Simulation summary

Mn3DyP3 (No. 62)
functional: GGA-PBE
cell volume per atom: 16.0 A^3/atom

wurtzite magnesium sulfide
functional: PET-OMat-S (machine-learned potential)
cell volume per atom: 23.1 A^3/atom
measured: MgS (Fm-3m): volume 17.61 Å³/atom (diffraction)

TiSn2S3Se3 (P3m1), -1.6% biaxial strain in the (0001) plane
functional: vdW-DF
cell volume per atom: 25.6 A^3/atom

CoSc3B2C2 (No. 44), biaxially strained by +1% in the (010) plane
functional: GGA-PBEsol
cell volume per atom: 11.8 A^3/atom

TiHfLaKO6 (No. 216)
functional: LAK
cell volume per atom: 13.1 A^3/atom

Bi3SbSeTe5 (No. 8)
functional: r²SCAN
cell volume per atom: 34.7 A^3/atom

Rb2MnTe2 (Ibam), at 2 GPa
functional: PET-OMat-S (machine-learned potential)
cell volume per atom: 37.0 A^3/atom
measured: Rb2MnTe2 (Ibam) at ambient pressure: volume 39.08 Å³/atom (diffraction)

PtIr (No. 12), at 2 GPa
functional: CHGNet 0.3.0 (machine-learned potential)
cell volume per atom: 15.0 A^3/atom

InMn2La2 (No. 127)
functional: GGA-PBE
cell volume per atom: 24.8 A^3/atom

Mg2BiVN4 (I-4m2)
functional: PET-OMat-S (machine-learned potential)
cell volume per atom: 11.5 A^3/atom

cubic SrSnO3 (Pm-3m)
functional: PET-MAD-S 1.6 (machine-learned potential)
cell volume per atom: 13.4 A^3/atom
measured: SrSnO3 (Pnma): volume 13.07 Å³/atom (diffraction)

Ga2ScBN4 (No. 6)
functional: MACE-MPA-0 (machine-learned potential)
cell volume per atom: 10.8 A^3/atom